First-principles data

We ran r2SCAN+U on SrZnV(PO4)2 in P-1 (remark: without scattering by spins) and found that its lattice thermal conductivity along the a axis at 300 K from the Boltzmann transport equation with r2SCAN+U is 3.71 W/m-K, its b-axis κL at 300 K from the phonon BTE with r2SCAN+U is 3.03 W/m-K, its κph ∥ c (300 K, BTE, r2SCAN with Hubbard U) is 2.98 W/m-K, its lattice thermal conductivity along the most conductive direction at 300 K (BTE, r2SCAN+U) is 3.87 W/m-K and its directionally averaged isotopically pure lattice thermal conductivity κ_lat at 300 K from the Boltzmann transport equation with r²SCAN+U is 3.20 W/m-K.
When T′-La4Ni3O8 is calculated with r2SCAN+U (remark: without scattering by spins), the lattice thermal conductivity along the a axis at 300 K from the Boltzmann transport equation with r2SCAN+U is 6.09 W/m-K, the b-axis κL at 300 K from the phonon BTE with r2SCAN+U is 6.09 W/m-K, the κph ∥ c (300 K, BTE, r2SCAN with Hubbard U) is 3.25 W/m-K, the lattice thermal conductivity along the most conductive direction at 300 K (BTE, r2SCAN+U) is 6.09 W/m-K and the directionally averaged isotopically pure lattice thermal conductivity κ_lat at 300 K from the Boltzmann transport equation with r²SCAN+U is 5.16 W/m-K.
We ran r2SCAN+U on RaMn2O(AsO4)2 in C2 (remark: without scattering by spins) and found that its lattice thermal conductivity along the a axis at 300 K from the Boltzmann transport equation with r2SCAN+U is 3.65 W/m-K, its b-axis κL at 300 K from the phonon BTE with r2SCAN+U is 2.43 W/m-K, its κph ∥ c (300 K, BTE, r2SCAN with Hubbard U) is 1.98 W/m-K, its lattice thermal conductivity along the most conductive direction at 300 K (BTE, r2SCAN+U) is 3.66 W/m-K and its directionally averaged isotopically pure lattice thermal conductivity κ_lat at 300 K from the Boltzmann transport equation with r²SCAN+U is 2.68 W/m-K.
We ran r2SCAN+U on CrF3 (chromium fluoride) in R-3c (remark: without scattering by spins) and found that its lattice thermal conductivity along the a axis at 300 K from the Boltzmann transport equation with r2SCAN+U is 15.69 W/m-K, its b-axis κL at 300 K from the phonon BTE with r2SCAN+U is 15.69 W/m-K, its κph ∥ c (300 K, BTE, r2SCAN with Hubbard U) is 26.44 W/m-K, its lattice thermal conductivity along the most conductive direction at 300 K (BTE, r2SCAN+U) is 26.44 W/m-K and its directionally averaged isotopically pure lattice thermal conductivity κ_lat at 300 K from the Boltzmann transport equation with r²SCAN+U is 19.31 W/m-K.
When Ga2O3 (β, C2/m) is measured, the thermal conductivity is 21 W/(m K). When alpha-Ga2O3 in R-3c is calculated with r2SCAN+U, the lattice thermal conductivity along the a axis at 300 K from the Boltzmann transport equation with r2SCAN+U is 14.33 W/m-K, the b-axis κL at 300 K from the phonon BTE with r2SCAN+U is 14.33 W/m-K, the κph ∥ c (300 K, BTE, r2SCAN with Hubbard U) is 16.99 W/m-K, the lattice thermal conductivity along the most conductive direction at 300 K (BTE, r2SCAN+U) is 16.99 W/m-K, the thermal-conductivity-weighted median phonon mean free path Λ50 at 300 K (Boltzmann transport, r2SCAN with Hubbard U) is 63.0 nm and the directionally averaged isotopically pure lattice thermal conductivity κ_lat at 300 K from the Boltzmann transport equation with r²SCAN+U is 15.34 W/m-K.
When CuCrO2 (R-3m) is measured, the thermal conductivity is 5.5 W/(m K) (polycrystal, 300 K). We ran r2SCAN+U on CuCrO2 (copper chromium oxide) in R-3m (remark: without scattering by spins) and found that its lattice thermal conductivity along the a axis at 300 K from the Boltzmann transport equation with r2SCAN+U is 62.51 W/m-K, its b-axis κL at 300 K from the phonon BTE with r2SCAN+U is 62.51 W/m-K, its κph ∥ c (300 K, BTE, r2SCAN with Hubbard U) is 74.79 W/m-K, its lattice thermal conductivity along the most conductive direction at 300 K (BTE, r2SCAN+U) is 74.79 W/m-K and its directionally averaged isotopically pure lattice thermal conductivity κ_lat at 300 K from the Boltzmann transport equation with r²SCAN+U is 68.80 W/m-K.
We ran r2SCAN+U on KCrV2O7 (potassium chromium vanadium oxide) in P2/c (remark: without scattering by spins) and found that its lattice thermal conductivity along the a axis at 300 K from the Boltzmann transport equation with r2SCAN+U is 1.33 W/m-K, its b-axis κL at 300 K from the phonon BTE with r2SCAN+U is 4.68 W/m-K, its κph ∥ c (300 K, BTE, r2SCAN with Hubbard U) is 5.97 W/m-K, its lattice thermal conductivity along the most conductive direction at 300 K (BTE, r2SCAN+U) is 5.97 W/m-K and its directionally averaged isotopically pure lattice thermal conductivity κ_lat at 300 K from the Boltzmann transport equation with r²SCAN+U is 3.96 W/m-K.
We ran r2SCAN+U on SrCu3O4 (strontium copper oxide) in Pm-3n (remark: without scattering by spins) and found that its lattice thermal conductivity along the a axis at 300 K from the Boltzmann transport equation with r2SCAN+U is 11.28 W/m-K, its b-axis κL at 300 K from the phonon BTE with r2SCAN+U is 11.28 W/m-K, its κph ∥ c (300 K, BTE, r2SCAN with Hubbard U) is 11.28 W/m-K, its lattice thermal conductivity along the most conductive direction at 300 K (BTE, r2SCAN+U) is 11.28 W/m-K and its directionally averaged isotopically pure lattice thermal conductivity κ_lat at 300 K from the Boltzmann transport equation with r²SCAN+U is 11.43 W/m-K.
When spinel ZnCo2O4 is calculated with r2SCAN+U, the lattice thermal conductivity along the a axis at 300 K from the Boltzmann transport equation with r2SCAN+U is 61.66 W/m-K, the b-axis κL at 300 K from the phonon BTE with r2SCAN+U is 61.66 W/m-K, the κph ∥ c (300 K, BTE, r2SCAN with Hubbard U) is 61.66 W/m-K, the lattice thermal conductivity along the most conductive direction at 300 K (BTE, r2SCAN+U) is 61.66 W/m-K, the thermal-conductivity-weighted median phonon mean free path Λ50 at 300 K (Boltzmann transport, r2SCAN with Hubbard U) is 247.9 nm and the directionally averaged isotopically pure lattice thermal conductivity κ_lat at 300 K from the Boltzmann transport equation with r²SCAN+U is 64.31 W/m-K.
We ran r2SCAN+U on BaGa2O(PO4)2 in C2 and found that its lattice thermal conductivity along the a axis at 300 K from the Boltzmann transport equation with r2SCAN+U is 3.35 W/m-K, its b-axis κL at 300 K from the phonon BTE with r2SCAN+U is 2.15 W/m-K, its κph ∥ c (300 K, BTE, r2SCAN with Hubbard U) is 0.97 W/m-K, its lattice thermal conductivity along the most conductive direction at 300 K (BTE, r2SCAN+U) is 3.36 W/m-K, its thermal-conductivity-weighted median phonon mean free path Λ50 at 300 K (Boltzmann transport, r2SCAN with Hubbard U) is 9.7 nm and its directionally averaged isotopically pure lattice thermal conductivity κ_lat at 300 K from the Boltzmann transport equation with r²SCAN+U is 2.15 W/m-K.
When Zn2GeO4 in Imma is calculated with r2SCAN+U, the lattice thermal conductivity along the a axis at 300 K from the Boltzmann transport equation with r2SCAN+U is 13.69 W/m-K, the b-axis κL at 300 K from the phonon BTE with r2SCAN+U is 11.36 W/m-K, the κph ∥ c (300 K, BTE, r2SCAN with Hubbard U) is 11.30 W/m-K, the lattice thermal conductivity along the most conductive direction at 300 K (BTE, r2SCAN+U) is 13.69 W/m-K, the thermal-conductivity-weighted median phonon mean free path Λ50 at 300 K (Boltzmann transport, r2SCAN with Hubbard U) is 79.9 nm and the directionally averaged isotopically pure lattice thermal conductivity κ_lat at 300 K from the Boltzmann transport equation with r²SCAN+U is 12.38 W/m-K.
We ran r2SCAN+U on CaLaFeTaO6 in Pc (remark: without scattering by spins) and found that its lattice thermal conductivity along the a axis at 300 K from the Boltzmann transport equation with r2SCAN+U is 2.97 W/m-K, its b-axis κL at 300 K from the phonon BTE with r2SCAN+U is 2.51 W/m-K, its κph ∥ c (300 K, BTE, r2SCAN with Hubbard U) is 2.88 W/m-K, its lattice thermal conductivity along the most conductive direction at 300 K (BTE, r2SCAN+U) is 3.33 W/m-K and its directionally averaged isotopically pure lattice thermal conductivity κ_lat at 300 K from the Boltzmann transport equation with r²SCAN+U is 2.89 W/m-K.
We ran r2SCAN+U on HoFeO3 in Pnma (remark: without scattering by spins) and found that its lattice thermal conductivity along the a axis at 300 K from the Boltzmann transport equation with r2SCAN+U is 5.51 W/m-K, its b-axis κL at 300 K from the phonon BTE with r2SCAN+U is 5.00 W/m-K, its κph ∥ c (300 K, BTE, r2SCAN with Hubbard U) is 5.71 W/m-K, its lattice thermal conductivity along the most conductive direction at 300 K (BTE, r2SCAN+U) is 5.71 W/m-K and its directionally averaged isotopically pure lattice thermal conductivity κ_lat at 300 K from the Boltzmann transport equation with r²SCAN+U is 5.42 W/m-K.
When CoAs2O6 in P-31m is calculated with r2SCAN+U (remark: without scattering by spins), the lattice thermal conductivity along the a axis at 300 K from the Boltzmann transport equation with r2SCAN+U is 23.79 W/m-K, the b-axis κL at 300 K from the phonon BTE with r2SCAN+U is 23.79 W/m-K, the κph ∥ c (300 K, BTE, r2SCAN with Hubbard U) is 12.42 W/m-K, the lattice thermal conductivity along the most conductive direction at 300 K (BTE, r2SCAN+U) is 23.79 W/m-K and the directionally averaged isotopically pure lattice thermal conductivity κ_lat at 300 K from the Boltzmann transport equation with r²SCAN+U is 20.02 W/m-K.
We ran r2SCAN+U on monoclinic wolframite-type CuWO4 in P2/c (remark: without scattering by spins) and found that its lattice thermal conductivity along the a axis at 300 K from the Boltzmann transport equation with r2SCAN+U is 6.59 W/m-K, its b-axis κL at 300 K from the phonon BTE with r2SCAN+U is 6.53 W/m-K, its κph ∥ c (300 K, BTE, r2SCAN with Hubbard U) is 7.32 W/m-K, its lattice thermal conductivity along the most conductive direction at 300 K (BTE, r2SCAN+U) is 9.26 W/m-K and its directionally averaged isotopically pure lattice thermal conductivity κ_lat at 300 K from the Boltzmann transport equation with r²SCAN+U is 6.96 W/m-K.
We ran r2SCAN+U on Mg4VO5 (magnesium vanadium oxide) in I4/m (remark: without scattering by spins) and found that its lattice thermal conductivity along the a axis at 300 K from the Boltzmann transport equation with r2SCAN+U is 33.12 W/m-K, its b-axis κL at 300 K from the phonon BTE with r2SCAN+U is 33.12 W/m-K, its κph ∥ c (300 K, BTE, r2SCAN with Hubbard U) is 34.32 W/m-K, its lattice thermal conductivity along the most conductive direction at 300 K (BTE, r2SCAN+U) is 34.32 W/m-K and its directionally averaged isotopically pure lattice thermal conductivity κ_lat at 300 K from the Boltzmann transport equation with r²SCAN+U is 35.25 W/m-K.
We ran r2SCAN+U on double perovskite La2NiTiO6 (remark: without scattering by spins) and found that its lattice thermal conductivity along the a axis at 300 K from the Boltzmann transport equation with r2SCAN+U is 4.52 W/m-K, its b-axis κL at 300 K from the phonon BTE with r2SCAN+U is 3.77 W/m-K, its κph ∥ c (300 K, BTE, r2SCAN with Hubbard U) is 4.46 W/m-K, its lattice thermal conductivity along the most conductive direction at 300 K (BTE, r2SCAN+U) is 4.53 W/m-K and its directionally averaged isotopically pure lattice thermal conductivity κ_lat at 300 K from the Boltzmann transport equation with r²SCAN+U is 4.23 W/m-K.
When Ho2NiMnO6 double perovskite is calculated with r2SCAN+U (remark: without scattering by spins), the lattice thermal conductivity along the a axis at 300 K from the Boltzmann transport equation with r2SCAN+U is 6.90 W/m-K, the b-axis κL at 300 K from the phonon BTE with r2SCAN+U is 7.17 W/m-K, the κph ∥ c (300 K, BTE, r2SCAN with Hubbard U) is 6.91 W/m-K, the lattice thermal conductivity along the most conductive direction at 300 K (BTE, r2SCAN+U) is 7.47 W/m-K and the directionally averaged isotopically pure lattice thermal conductivity κ_lat at 300 K from the Boltzmann transport equation with r²SCAN+U is 7.15 W/m-K.
We ran r2SCAN+U on Sr2Pb2CuFeO6 in Pnc2 (remark: without scattering by spins) and found that its lattice thermal conductivity along the a axis at 300 K from the Boltzmann transport equation with r2SCAN+U is 1.36 W/m-K, its b-axis κL at 300 K from the phonon BTE with r2SCAN+U is 1.87 W/m-K, its κph ∥ c (300 K, BTE, r2SCAN with Hubbard U) is 2.08 W/m-K, its lattice thermal conductivity along the most conductive direction at 300 K (BTE, r2SCAN+U) is 2.08 W/m-K and its directionally averaged isotopically pure lattice thermal conductivity κ_lat at 300 K from the Boltzmann transport equation with r²SCAN+U is 1.78 W/m-K.
When ErMnO3 in Pnma is calculated with r2SCAN+U (remark: without scattering by spins), the lattice thermal conductivity along the a axis at 300 K from the Boltzmann transport equation with r2SCAN+U is 4.54 W/m-K, the b-axis κL at 300 K from the phonon BTE with r2SCAN+U is 5.54 W/m-K, the κph ∥ c (300 K, BTE, r2SCAN with Hubbard U) is 5.11 W/m-K, the lattice thermal conductivity along the most conductive direction at 300 K (BTE, r2SCAN+U) is 5.54 W/m-K and the directionally averaged isotopically pure lattice thermal conductivity κ_lat at 300 K from the Boltzmann transport equation with r²SCAN+U is 5.10 W/m-K.
We ran r2SCAN+U on murdochite-type Ni6MnO8 in Fm-3m (remark: without scattering by spins) and found that its lattice thermal conductivity along the a axis at 300 K from the Boltzmann transport equation with r2SCAN+U is 16.74 W/m-K, its b-axis κL at 300 K from the phonon BTE with r2SCAN+U is 16.74 W/m-K, its κph ∥ c (300 K, BTE, r2SCAN with Hubbard U) is 16.74 W/m-K, its lattice thermal conductivity along the most conductive direction at 300 K (BTE, r2SCAN+U) is 16.74 W/m-K and its directionally averaged isotopically pure lattice thermal conductivity κ_lat at 300 K from the Boltzmann transport equation with r²SCAN+U is 17.04 W/m-K.